Simulation summary

DFT (PBE) gives trigonal ordered Sn0.125Si0.875C (space group P3m1) (+0.8% biaxial strain parallel to (0001)) an E_strained − E_unstrained of 2.190 meV per atom and an average in-plane stress (σ_xx + σ_yy)/2 (tensile > 0) of 3.973 GPa.

HSE06@PBE predicts that tetragonal ordered Hf0.5Zr0.5O2 (space group I4_1/a) has a theoretical energy gap of 6.26 eV.

DFT-LDA gives Hf3W3Al2C4 (space group P-3m1) a mean density of states in a window of roughly ±0.4 eV centred on E_F of 0.369 states/eV per atom.

DFT (PBE) predicts that orthorhombic Nb2BiKO6 (space group Amm2) has a mean density of states in a window of roughly ±0.2 eV centred on E_F of 0.385 states/eV per atom.

optB88-vdW predicts that hexagonal InAg9Sb2 (space group P-6m2) has a ΔH_f of 0.14 eV atom⁻¹.

DFT (PBE) predicts that tetragonal sodium metaniobate (space group P4/mbm) (+2% biaxial strain parallel to (110)) (remark: doubtful) has a harmonic average of the effective mass of holes over crystal directions of 1.723 m0.

DFT (PBEsol) predicts that monoclinic ordered In0.5Ga0.5Se0.5Te0.5 (space group Cm) (-0.5% biaxial strain parallel to (100)) has a mean density of states in a window of roughly ±0.4 eV centred on E_F of 0.406 states/eV per atom, an E_strained − E_unstrained of 0.489 meV per atom and an average in-plane stress (σ_xx + σ_yy)/2 (tensile > 0) of -0.561 GPa.

DFT (PBE) predicts that hexagonal ordered W0.5Mo0.5PCl (space group P-6m2) has a mean density of states in a window of roughly ±0.2 eV centred on E_F of 0.674 states/eV per atom.

DFT (PBE) predicts that ferroelectric caesium dihydrogen phosphate has a ΔH_f of -1.86 eV atom⁻¹. In experiments on CsH2PO4 (P21/m), the formation enthalpy is -374 kcal/mol, or -2.027 eV/atom (298 K).

DFT (PBEsol) predicts that trigonal Al3NPSb (space group P3m1) has a calculated density of 3.626 g/cm3, an average nearest-neighbor distance of 2.178 Å, a lattice parameter a of 3.675 Å, a unit-cell parameter c of 9.699 Å and a mean distance between the Al site and its first-shell neighbors of 2.201 Å.

DFT (PBEsol) gives BaZnOS (space group Cmcm) (-1% uniaxial strain along [100]) a volume per atom of 18.9 Å³/atom. Experimentally, unstrained BaZnOS (Cmcm) has a volume of 19.47 Å³/atom (240 K, diffraction).

r2SCAN meta-GGA gives rhombohedral B5P3AsSb (space group R3m) (remark: doubtful: the gap is so narrow that the bands may be inverted) an electron effective mass m* of 0.33 m0.